First-principles data

With EAM (force field), we obtain for Ta [Pm-3n] a mean atomic volume of 18 Å³/atom. In the lab, Ta (P-421m) shows a volume of 18.41 Å³/atom (diffraction).
Calculations on Ir2Co3PtAl2 [Pmmm] with GGA-PBEsol yield a mean atomic volume of 13 Å³/atom.
Calculations on tetragonal Ga₂Ca₃O₆ [I4/mmm, #139] (+2% uniaxial strain along [100]) with PET-OMat-S (machine-learned potential) yield a mean atomic volume of 13 Å³/atom.
With PET-OMAD-S+D3(BJ) (machine-learned potential), we obtain for monoclinic TiSeS₄ [P2/m, #10] (remark: doubtful: it relaxed to a cell whose proportions differ from the given one's by over 8%) a mean atomic volume of 18 Å³/atom.
With r²SCAN, we obtain for HfTiNi2Cu2In2 [I-4] a mean atomic volume of 16 Å³/atom.
Calculations on monoclinic ordered Ta₀.₂Nb₀.₈ [C2/m, #12] with MACE-MPA-0 (machine-learned potential) yield a mean atomic volume of 18 Å³/atom.
With rVV10, we obtain for hexagonal NiTe₂ [P6₃/mmc, #194] a mean atomic volume of 25 Å³/atom. Experimentally, NiTe2 (P-3m1) has a volume of 22.94 Å³/atom (diffraction).
Calculations on orthorhombic PdPt₆Fe₅ [Cmmm, #65] (spins alternating (100) planes) with GGA-PBEsol yield a mean atomic volume of 14 Å³/atom.